DFT results

| crystal | symmetry | case | method | remark | result | experimental value |
|---|---|---|---|---|---|---|
| zircon ErVO4 | - | - | r2SCAN+rVV10 | - | a 7.035 Å; c lattice constant 6.221 Å | a = 7.1, c = 6.28 Å (powder XRD) |
| B4C | Cm | - | revTPSS | - | calculated minimum direct energy gap 3.28 eV | B4C (R-3m): band gap 2.09 eV (boron carbide, exact stoichiometry not stated; later revised value) |
| Sr4V2O4(Se2O5)(SeO3)4 | Fdd2 | - | vdW-DF-cx | - | V/N 14.6 Å3/atom | volume 14.90 Å³/atom (296 K, diffraction) |
| scheelite-type LiGdF4 | - | - | LDA | - | ε∞ 2.52 | - |
| CoSb2O6 | P4_2/mnm | - | PBEsol | - | V/N 11.3 Å3/atom | volume 11.14 Å³/atom (diffraction) |
| CsBi4Te6 | C2/m | - | B3LYP | it relaxed far from the starting structure | calculated Eg 1.24 eV | band gap 0.1 eV (approximate value) |
| KIn(TeO3)2 | Pnma | - | HSE06+D3 | - | formation energy -1.41 eV/atom | - |
| orthorhombic SiS2 | Ibam | - | r2SCAN | - | a 5.802 Å; unit cell dimension b 9.904 Å; c lattice constant 5.545 Å | a = 5.564 Å (structure determination, on the paper's own axes) |
| cubic BaZrO3 | - | - | r2SCAN | - | formation energy -3.60 eV/atom | formation enthalpy -423.2 kcal/mol (298 K) |
| Bi2Hg3S2Cl8 | C2/m | r2SCAN+rVV10 optimized structure | G0W0 from r2SCAN, plus r2SCAN's shift by spin-orbit coupling | - | calculated minimum direct energy gap 4.06 eV | band gap 3.26 eV (optical measurement) |
| tetragonal Fe2B | I4/mcm | - | optB88-vdW | - | formation energy -0.27 eV/atom | formation enthalpy -17 kcal/mol, or -0.246 eV/atom (298 K) |
| Fe2SiO4 | Pnma | - | PBE+D3 | D3 may have made this false | V/N 10.9 Å3/atom | volume 10.91 Å³/atom (77 K, diffraction) |
| sodium beta-alumina (NaAl11O17) | - | - | HSE06+D3 | - | calculated Eg 6.60 eV | band gap 6.0 eV (β-alumina) |
| Pd2HfIn | Fm-3m | - | PBE0 | - | magnetic moment 0.00 μB per atom | - |
| Rb4Ge(P2S6)2 | C2/c | - | optB86b-vdW | - | formation energy -0.72 eV/atom | - |
| B2 CoAl | - | - | vdW-DF-cx | - | spin moment at the Co site 0.00 μ_B | - |
| C15 TaV2 | Fd-3m | - | PBE | - | a 7.132 Å | a = 7.16 Å (MgCu2 type, neutron diffraction) |
| Nb2AlC MAX phase | P63/mmc | - | optB86b-vdW | - | longitudinal sound velocity 7.24 km/s; shear-wave speed 4.27 km/s; ΘD 576 K | longitudinal speed of sound 7165 m/s, or 7.165 km/s (211 MAX phase), transverse speed of sound 4.31 km/s (by ultrasonic pulse echo, on a polycrystal), Debye temperature 577 K (211 MAX phase, from elastic constants) |
| KOs2O6 | Fd-3m | - | vdW-DF2 | - | magnetic moment 0.00 μB per atom | - |
| LiH | Fm-3m | - | optB88-vdW | - | formation energy -0.52 eV/atom | formation enthalpy -0.469 eV/atom (powder, tabulated standard enthalpy of formation) |
| Rb2CuCl4 | Cmce | - | revTPSS | - | V/N 29.0 Å3/atom | volume 28.70 Å³/atom (diffraction) |
| ScNi | Pm-3m | - | MS2 | - | V/N 15.5 Å3/atom | volume 15.94 Å³/atom (diffraction) |
| Ba6BiB3S12 | P21/c | - | RPBE | it relaxed far from the starting structure | formation energy -1.37 eV/atom | - |
| gamma′-Fe4N | Pm-3m | - | r2SCAN+D4 | - | formation energy -0.08 eV/atom | formation enthalpy -2.55 kcal/mol (298 K) |
| chalcopyrite CuGaTe2 | - | - | SCAN | - | elastic tensor component C33 78.9 GPa; elastic tensor component C44 37.9 GPa; elastic tensor component C66 38.7 GPa | - |
| zinc-blende GaN | F-43m | - | SCAN | without LO-TO splitting | highest phonon wavenumber at q = 0 (without LO–TO splitting) 547 cm^-1 | highest zone-centre phonon 552 cm⁻¹ |
| tetragonal BaTiO3 | P4mm | on the r2SCAN structure | DD-r2SCANH with spin-orbit coupling | - | calculated Eg 3.77 eV | band gap 3.2 eV |
| calcite-type VBO3 | R-3c | - | r2SCAN | - | spin moment at the V site 1.60 μ_B | - |
| perovskite LaScO3 | - | - | RPBE | - | a 5.887 Å; unit cell dimension b 8.226 Å; c lattice constant 5.739 Å | a = 5.794, b = 8.095, c = 5.678 Å (295 K, on the paper's own axes) |
| avicennite (Tl2O3) | - | - | PBEsol | - | formation energy -0.73 eV/atom | formation enthalpy -394.6 kJ/mol (Mn2O3 type (D5_3), 298 K) |
| Cs2NaBiCl6 | Fm-3m | - | RPBE | - | V/N 36.9 Å3/atom | volume 31.87 Å³/atom (298 K, diffraction) |
| chalcopyrite CuAlTe2 | - | - | LDA | - | a 5.936 Å; c lattice constant 11.839 Å | a = 5.976, c = 11.8 Å (chalcopyrite, 298 K) |